HSE06@PBE run on monoclinic GaAl2In2P5 (#5), in the unit cell of In2Al2GaAs5 finished: calculated direct band gap = 1.795 eV
DFT-LDA run on rhombohedral Hf3SSe5 (#146), (0001) biaxial strain, ε = +1% finished: calculated direct band gap = 1.186 eV
r²SCAN run on zinc-blende Si0.5Ge0.5, sheared by +1.12% between the [110] and [001] axes finished: calculated direct band gap = 2.012 eV
HSE06@PBE run on orthorhombic Hf2LaKO6 (#38) finished: calculated direct band gap = 5.880 eV
HSE06@PBE run on orthorhombic ZrSi2O6 (#21), (001) biaxial strain, ε = -1.2% finished: calculated direct band gap = 6.986 eV
GGA-PBE run on orthorhombic AuLa4LiO8 (#65), +1.5% uniaxial strain parallel to [001] finished: calculated direct band gap = 1.758 eV
HSE06@PBE run on alpha-B (R-3m), +0.75% uniaxial strain along [1-100] finished: calculated direct band gap = 2.532 eV; vs lab value: B (amorphous): smallest direct gap 1.38 eV (film, from spectral dependence of imaginary permittivity, optical constants)
GW (G₀W₀@PBE) run on 2H-WS2, (0001) biaxial strain, ε = -1.5% finished: calculated direct band gap = 2.455 eV; vs lab value: unstrained WS2 (P63/mmc): smallest direct gap 2.0 eV (300 K, A exciton transition energy, exciton binding not added)
AM05 run on wurtzite GaP (P63mc), -0.5% biaxial strain in the (0001) plane finished: calculated direct band gap = 1.333 eV; vs lab value: GaP (P63mc): band gap 2.19 eV (nanostructure, film, 10 K, photoluminescence excitation)
HSE06@PBE run on tetragonal NbTaNa2O6 (#123), sheared by +1.12% between the [001] and [100] axes finished: calculated direct band gap = 3.886 eV
r²SCAN run on hexagonal Al3ScC3 (#194), (0001) biaxial strain, ε = +0.75% finished: calculated direct band gap = 1.709 eV
mBJ run on Pb2HfSnO6 (P4/mmm) finished: calculated direct band gap = 3.632 eV